Computed values

When Si incorporated on the P sublattice (site 1 of 4) in Al6InP7 (I-4m2) (site fraction 1/14) is calculated with r2SCAN+SOC, the calculated widest gap in the density of states around EF is 1.419 eV and the calculated energy gap between occupied and unoccupied states is 0.000 eV.
When hexagonal perovskite Ba5O15Ta4 is calculated with DFT (LDA), the calculated widest gap in the density of states around EF is 2.967 eV and the calculated energy gap between occupied and unoccupied states is 2.967 eV. Measurements on it find a band gap of 3.98 eV (powder, UV-vis diffuse reflectance).
When Al incorporated on the Cd sublattice in CdCs2I4 (P2_1/m) (site fraction 1/4) is calculated with DFT-HSE06, the calculated widest gap in the density of states around EF is 2.328 eV, the calculated energy gap between occupied and unoccupied states is 1.231 eV, the total spin magnetic moment of the cell is 1 μB and the highest spin moment of any atom is 0.323 μB.
When Ca5O6Zn (C2/m) is calculated with DFT-HSE06, the calculated widest gap in the density of states around EF is 5.133 eV and the calculated energy gap between occupied and unoccupied states is 5.133 eV.
When a neutral As vacancy (site 2 of 2) in Al5As3Se3 (Pm) (33-atom cell) is calculated with DFT-PBEsol (remark: doubtful), the calculated widest gap in the density of states around EF is 0.331 eV.
We ran DD-RSH-CAM on ordered Rb0.5Li0.5Cl (P4/nmm) and found that its calculated widest gap in the density of states around EF is 8.540 eV and its calculated energy gap between occupied and unoccupied states is 8.540 eV.
We ran r2SCAN+rVV10 on S incorporated on the O sublattice (site 3 of 4) in InO3Y (P6_3cm) (site fraction 1/18) and found that its calculated widest gap in the density of states around EF is 2.269 eV and its calculated energy gap between occupied and unoccupied states is 2.269 eV. Experimentally, undoped InO3Y (P63cm) has a band gap of 3.8 eV (powder, diffuse reflectance edge).
When Se incorporated on the Ge sublattice in orthorhombic CuGeO3 (Pmma) (25% Se doping) is calculated with r2SCAN+rVV10 (remark: not the ground state), the calculated widest gap in the density of states around EF is 0.636 eV and the calculated energy gap between occupied and unoccupied states is 0.636 eV. Experiment gives undoped CuGeO3 (Pmma) an optical gap of 3.5 eV (roughly, at an unstated temperature, from the absorption edge).
When neutral antisite Sn on the Si sublattice (next to 3 Si and 1 Sn) in ordered Sn0.0625Ge0.0625Si0.875 (F-43m) (32-atom host supercell) is calculated with DFT-HSE06, the calculated widest gap in the density of states around EF is 0.505 eV and the calculated energy gap between occupied and unoccupied states is 0.505 eV.
We ran HSE12 on a neutral vacancy on the F sublattice in F6HfMn (Fm-3m) (32-atom host supercell) and found that its calculated widest gap in the density of states around EF is 3.183 eV, its calculated energy gap between occupied and unoccupied states is 2.184 eV, its total spin magnetic moment of the cell is 19 μB and its highest spin moment of any atom is 4.491 μB.
When Sb incorporated on the Mg sublattice in wurtzite-derived Mg2N3P (6.25% Sb doping) is calculated with DFT-HSE06, the calculated widest gap in the density of states around EF is 1.455 eV, the calculated energy gap between occupied and unoccupied states is 1.455 eV, the total spin magnetic moment of the cell is 1 μB and the highest spin moment of any atom is 0.175 μB. In experiments on undoped Mg2N3P (Cmc21), the band gap is 5.0 eV (powder, diffuse reflectance).
We ran PBEsol+D3 on a neutral Ga vacancy (site 1 of 6) in InGa6P5As2 (R3m) (42-atom cell) (remark: doubtful: the moment doesn't fit the electron count, so bands are partly filled on this k-mesh) and found that its calculated widest gap in the density of states around EF is 0.404 eV and its calculated energy gap between occupied and unoccupied states is 0.000 eV.